{"compound": "orthorhombic Ti5Ga", "space_group": "Cmmm", "system": "+3% axial strain in the [001] direction", "method": "HSE", "electronic density of states near the Fermi level (within about 0.2 eV) [states/eV per atom]": 0.920}
{"compound": "monoclinic Mg2CdZnO4", "space_group": "Cm", "method": "r2SCAN+D3(BJ)-ATM", "mean electronic dielectric constant ε∞": 3.649, "isotropically averaged refractive index n(λ → ∞)": 1.910}
{"compound": "hexagonal LiBeAs", "space_group": "P63/mmc", "measured": "LiBeAs (P4/nmm): volume 14.57 Å³/atom (diffraction)", "method": "WC", "mean atomic volume [Å³ per atom]": 13}
{"compound": "cubic Mg3NiO4", "space_group": "Pm-3m", "system": "+1.5% axial strain in the [110] direction", "method": "HSE", "calculated bandgap energy [eV]": 5.0}
{"compound": "monoclinic InGa2NSb2", "space_group": "Cm", "method": "GGA-PBEsol", "min. optical phonon freq. at Γ (imag. as negative) [cm-1]": 39.85}
{"compound": "Mg2Ge2P3As", "space_group": "C2", "method": "GGA-PBEsol", "E_form [eV atom⁻¹]": -0.3}
{"compound": "Rb2FeRuO6", "space_group": "R3m", "method": "GGA-PBEsol", "mean atomic volume [Å³ per atom]": 14}
{"compound": "NaCl-type GaN", "measured": "GaN (P63mc): Young's modulus 323 GPa (single crystal, 298 K); GaN (wurtzite, P63mc): shear modulus 121 GPa (single crystal, indentation)", "method": "r²SCAN", "Hill-averaged shear modulus GH [GPa]": 164.5, "aggregate Young's modulus Y (VRH) [GPa]": 403.5, "c11 [GPa]": 375.6, "c12 [GPa]": 180.6, "c44 [GPa]": 233.6}
{"compound": "tetragonal MnGaGe", "space_group": "P4/nmm", "system": "-3.6% biaxial (100) strain at constant perpendicular cell length", "measured": "unstrained MnGaGe (Cu2Sb type, P4/nmm): ordered moment 1.66 μB (for Mn, M(I) site)", "method": "r2SCAN+rVV10", "electronic density of states near the Fermi level (within about 0.2 eV) [states/eV per atom]": 0.357, "spin polarisation of the electronic states near the Fermi level [%]": 37.50, "largest local spin magnetic moment μ_spin [μ_B]": 2.577, "E_strain [meV per atom]": 22.17, "average in-plane stress (σxx + σyy)/2 (tensile > 0) [GPa]": -7.800}
{"compound": "monoclinic MgCdZn2S4", "space_group": "Cm", "method": "optPBE-vdW", "mean atomic volume [Å³ per atom]": 22}
{"compound": "tetragonal ZrAuSn2", "space_group": "P4/mmm", "method": "GGA-PBEsol", "mean atomic volume [Å³ per atom]": 21}
{"compound": "Mg2CdI6", "space_group": "C2/m", "method": "rVV10", "bulk elastic modulus [GPa]": 20}